DFT results

Föppl-structure LiO (+1% [11-20] uniaxial strain, lateral dimensions fixed) was studied in GW (G₀W₀@PBE), where its calculated band gap equals 5.32 eV. Measurements on unstrained LiO (P63/mmc) find an optical gap of 3.0 eV (powder, 295 K, UV/Vis diffuse reflectance).
AlGa2P3 (space group Cc) was studied in GFN1-xTB (tight binding), where its cell volume per atom equals 22.1 Å³ per atom.
orthorhombic ordered MnGa0.75Al0.25 (space group Pmmm) (in the unit cell of Ti4Ga3Al) was studied in PBEsol, where its net spin moment equals 1.40 μB per atom.
Within PET-OMat-S (machine-learned potential), PtNi5Si3 (space group Amm2) (+1.2% biaxial strain in the (001) plane) (remark: doubtful: it relaxed to a cell whose proportions differ from the given one's by over 8%) is found to have a cell volume per atom of 12.1 Å³ per atom.
Within r2SCAN+D3(BJ), trigonal ordered Hf0.5Ti0.5Se2 (space group P-3m1) is found to have a cell volume per atom of 23.5 Å³ per atom.
A 2D sheet of TiPt2S2Se4 (uniaxial ε = -2% along the shortest lattice translation) was studied in SCAN, where its calculated E_g^dir equals 0.785 eV.
Within PBE0, Zn2ZrTiO6 (space group C2/m) is found to have a calculated E_g^dir of 4.881 eV.
monoclinic ordered NiGe0.125Si0.875 (space group Cm) was studied in LDA (remark: doubtful: it includes the strain energy of another functional's geometry), where its formation energy per atom equals -0.54 eV per atom.
Within rVV10, monoclinic AlBN2 (space group Cm) is found to have a cell volume per atom of 8.5 Å³ per atom.
tetragonal ordered Mg0.5Zn0.5O (space group I-42d) ((100) in-plane biaxial strain of +0.5%) was studied in PBE+D3, where its cell volume per atom equals 12.2 Å³ per atom.
Within PBE, orthorhombic BaPd2SbBi (space group Pmm2) is found to have a density of states within about 0.2 eV of the Fermi energy of 0.558 states/eV per atom.
Within r²SCAN, tetragonal ordered Ti0.5Hf0.5C (space group P4/mmm) is found to have a cell volume per atom of 11.5 Å³ per atom.
Within PBE, rhombohedral Na2SnWO6 (space group R-3) is found to have a formation energy per atom of -1.93 eV per atom.
Within r²SCAN, rhombohedral Hg3Co3B4O12 (space group R3) is found to have a maximum site-projected spin moment of 2.670 μB.
Within BLYP, ZrO2 (space group P42/nmc) (-3.6% biaxial strain in the (110) plane, other dimensions held) is found to have an electron band mass of 0.78 m_0.
Mg3Al2N4 (space group C2/c) (-1.5% biaxial strain in the (010) plane) was studied in PBEsol, where its low-frequency dielectric constant equals 14.6.